Crystal  Space group  Functional  Remark  Formation energy from the elements [eV per atom]  experiment
KO3Ta  C2/c  vdW-DF  doubtful: it includes the strain energy of another functional's geometry  -2.81  KO3Ta (perovskite, Pm-3m): formation enthalpy -1408 kJ/mol (powder, calorimetry)
YNi2Sb2  P4/nmm  r²SCAN  -  -0.61  -
AlCa2GaLa2S8  Pm  HSE06  -  -1.83  -
K5P2Rb  P3m1  vdW-DF-cx  doubtful: it includes the strain energy of another functional's geometry  -0.35  -
AuCu2Pd4Sn  Amm2  MS2  doubtful: it includes the strain energy of another functional's geometry  -0.29  -
AlNiW  Cmmm  PBEsol  -  -0.15  -
Fe2Ga2S5  P6_3/mmc  SevenNet-l3i5 (machine-learned potential)  not the ground state; doubtful: it includes the strain energy of another functional's geometry  -0.46  -
AlMg4Sn  P4/mmm  PET-MAD-S 1.6 (machine-learned potential)  -  -0.04  -
Zr3In2Al  P4/mmm  r2SCAN+SOC  doubtful: it includes the strain energy of another functional's geometry  -0.46  -
Bi4Ga3SiSn4  Cm  PBEsol  -  0.10  -
As4Hf2Ni2Pd2Zr  Fmm2  PBEsol  -  -0.70  -
BaCa2Sn  Cmcm  PBEsol  -  -0.49  -